Calculated properties

According to PET-OMAD-S (machine-learned potential), BaSc4Ga5 in P4/mmm has a ΔHf of -0.5 eV per atom.

According to r²SCAN+D3(BJ), Mg2AgGaSeS3 in Cm (remark: doubtful: it includes the strain energy of another functional's geometry) has a ΔHf of -1.1 eV per atom.

At the r²SCAN+rVV10 level, ordered WSnS2.5Se1.5 in P3m1 shows a density of states within about 0.4 eV of the Fermi energy of 0.268 states/eV per atom.

According to DFT-HSE06, F8GaNb in Cmmm has a theoretical lowest direct band-gap energy E_dir of 5.467 eV.

According to DFT-PBEsol, La4O10PbSn in P2/m (+1.5% uniaxial strain along [010]) has a V/N of 14 Å³ per atom.

According to r²SCAN+D3(BJ), C14H10 in P21 (at 3 GPa) has a hole effective mass (harmonic mean over directions) of 1.607 m_e.

According to DFT-r2SCAN, Rb2Cu2STe in Amm2 has an electron effective mass m* of 0.37 m_e.

At the MS-PBEl level, BaHfPd2Sb2 in P-3m1 shows a ΔHf of -0.9 eV per atom.

According to DFT-HSE06, MoPd in Pm-3m has a theoretical band gap Eg of 0.0 eV.

At the DFT-r2SCAN level, CoMoTa in I4mm (remark: doubtful) shows a V/N of 15 Å³ per atom.

According to rVV10, C16Co3CrNO14 in P21/m (at 2 GPa) (remark: doubtful) has a hole effective mass (harmonic mean over directions) of 6.514 m_e.

At the MS-PBEl level, CuNiRh8 in P4/mmm (at 16 GPa) shows a 589 nm reflectivity of 81.18 %, a refractive index at 589 nm of 2.213, an absorption index k at 589 nm of 6.059, a refractive index at 193 nm of 0.889 and an absorption index k at 193 nm of 2.019.

At the DFT-PBEsol level, Ir6NbTi5 in Immm shows a density of states within about 0.4 eV of the Fermi energy of 0.613 states/eV per atom, a Hill shear modulus of 102.8 GPa, a Hill Young's modulus EH of 271.9 GPa, a Poisson's ratio (Voigt–Reuss–Hill average) of 0.322, a longitudinal wave velocity of the polycrystalline aggregate of 5.298 km s⁻¹ and a transverse wave speed cT in a polycrystalline solid of 2.713 km s⁻¹.

At the DFT-r2SCAN level, Ba2Sr2Zn in I4/mmm (+2.25% uniaxial strain along [100]) shows a density of states within about 0.2 eV of the Fermi energy of 1.171 states/eV per atom, a strain-induced change in total energy of 1.681 meV/atom and a σ (uniaxial, tension positive) of 0.501 GPa.

According to PET-OMat-S (machine-learned potential), Nb5Sb in Cmmm has a minimum optical phonon frequency ω_min at the Γ point (imaginary modes negative) of 83.72 cm⁻¹.

At the DFT-r2SCAN level, Co5Ga6 in Immm (+1% uniaxial strain along [100]) (remark: doubtful: the average over energy may be far from the value at the Fermi level itself, and can even change the other way) shows a density of states within about 0.4 eV of the Fermi energy of 0.471 states/eV per atom.

At the DFT-r2SCAN level, ordered NaAgGe0.5Sn0.5 in P-6m2 shows a ΔHf of 0.0 eV per atom.

At the optB86b-vdW level, CoMn2O6V in P1 (on the lattice of CoMn2NbO6) shows a theoretical band gap Eg of 0.0 eV.

At the optB88-vdW level, In2N4ScY in Pmm2 shows a theoretical band gap Eg of 1.0 eV.

According to DFT-PBEsol, CoIrMn6 in P4/mmm has a density of states within about 0.2 eV of the Fermi energy of 1.355 states/eV per atom.

At the DFT-HSE06 level, YbTaO4 in I41/amd shows a single-crystal elastic constant C33 of 266.0 GPa, a single-crystal elastic constant C44 of 6.11 GPa and a Poisson's ratio (Voigt–Reuss–Hill average) of 0.413.

At the DFT-HSE06 level, Fe3Sn in P63/mmc (+1% uniaxial strain along [1-100]) shows a net magnetization of 2.1 μB/atom. Experimentally, unstrained Fe3Sn (P63/mmc) has a saturation moment per atom of 1.7 μB (single crystal, 2 K, SQUID magnetometry).

According to DFT-HSE06, ordered Cd0.5Hg0.5Te0.75S0.25 in P1 (-1% uniaxial strain along [001]) has a V/N of 33 Å³ per atom.

According to HSE06+D3(BJ), HfS8Sn2V in P3m1 (spins ferromagnetic) has a V/N of 21 Å³ per atom.